According to GGA-PBEsol, IrNi2Pt4RuSi8 [Cm] has a volume of 13.9 A^3/atom. At the MACE-MPA-0 (machine-learned potential) level, bct tin [I4/mmm] (remark: doubtful: it relaxed to a cell whose proportions differ from the given one's by over 8%) shows a volume of 27.5 A^3/atom. As measured, Sn (I4/mmm) has a volume of 29.51 Å³/atom (diffraction). According to GGA-PBE, CuSi2P3 [P3m1] has a volume of 18.3 A^3/atom. At the MACE-MPA-0+D3(BJ) (machine-learned potential) level, Zr3GeSi2N8 [Pm] shows a volume of 13.7 A^3/atom. At the SevenNet-l3i5 (machine-learned potential) level, Ir2NiPtSi4 [Pm] shows a volume of 14.2 A^3/atom. According to rev-vdW-DF2, HfTaTe4 [P2/m] has a volume of 28.1 A^3/atom. At the MEAM (force field) level, fcc iron (remark: not the ground state) shows a volume of 11.8 A^3/atom. When it is measured, the volume is 11.58 Å³/atom (diffraction). At the r²SCAN level, GaIn3P4 [P-43m] shows a volume of 24.3 A^3/atom. According to AM05, rocksalt rubidium fluoride has a volume of 22.3 A^3/atom. Measurements on it find a volume of 22.43 Å³/atom (diffraction). According to GGA-PBEsol, copper indium oxide (CuInO2) [P3m1] has a volume of 13.8 A^3/atom. In experiments on CuInO2 (R-3m), the volume is 13.60 Å³/atom (diffraction). At the GGA-PBEsol level, Cd4MgSe3Te2 [R3m] shows a volume of 30.2 A^3/atom. At the PET-OMat-S (machine-learned potential) level, NiPdSi2 [P21] shows a volume of 13.0 A^3/atom. According to GGA-PBEsol, SnSiO4 [P21] has a volume of 14.7 A^3/atom. At the GGA-PBE level, Ba3O12PbTi4 [I4mm] shows a volume of 13.7 A^3/atom. At the SevenNet-l3i5+D3(BJ) (machine-learned potential) level, Hg2MgS2Te3Zn2 [Pm] shows a volume of 27.9 A^3/atom. According to r²SCAN, CSi5 [Amm2] has a volume of 16.7 A^3/atom. According to PET-OMat-S (machine-learned potential), Cl2CsLi [P4/nmm] has a volume of 29.5 A^3/atom. At the GGA-PBE level, AlGa3Sr [I-4m2] shows a volume of 21.9 A^3/atom. According to MACE-MPA-0 (machine-learned potential), SnSi2GeO8 [Pmmm] has a volume of 9.6 A^3/atom. According to SevenNet-l3i5 (machine-learned potential), orthorhombic cadmium orthostannate has a volume of 13.3 A^3/atom. Measurements on it find a volume of 12.51 Å³/atom (diffraction). At the GGA-PBE level, orthorhombic tin(II) sulfide [Pnma] shows a volume of 25.6 A^3/atom. Measurements on it find a volume of 24.54 Å³/atom (diffraction). According to PBE+D3(BJ), zinc silicon nitride (ZnSiN2) [R3m] has a volume of 10.5 A^3/atom. According to MACE-MPA-0 (machine-learned potential), GeN8Si3Zr2 [Pm] has a volume of 13.0 A^3/atom. At the PBE+D3(BJ) level, 1T-tantalum(IV) sulfide [P-3m1] shows a volume of 18.5 A^3/atom. Experiment gives TaS2 (Fmm2) a volume of 35.06 Å³/atom (diffraction). At the GGA-PBE level, CaO6SrZr2 [I-42m] shows a volume of 13.8 A^3/atom. At the SevenNet-0 (machine-learned potential) level, MnCo2ZnF8 [Pm] shows a volume of 12.6 A^3/atom. At the SevenNet-0 (machine-learned potential) level, AlGaSe4Zn [I-4] shows a volume of 25.0 A^3/atom. At the GGA-PBEsol level, HgSSe3SnZn [P1] shows a volume of 26.0 A^3/atom. At the GGA-PBE level, AlAsGaP [R3m] shows a volume of 22.2 A^3/atom. According to Stillinger-Weber (force field), STe2Zn3 [F222] has a volume of 25.5 A^3/atom. At the GGA-PBE level, Sn2GeSiN4 [Pma2] shows a volume of 13.6 A^3/atom. According to GGA-PBEsol, N6NbTa5 [P-62m] has a volume of 11.2 A^3/atom.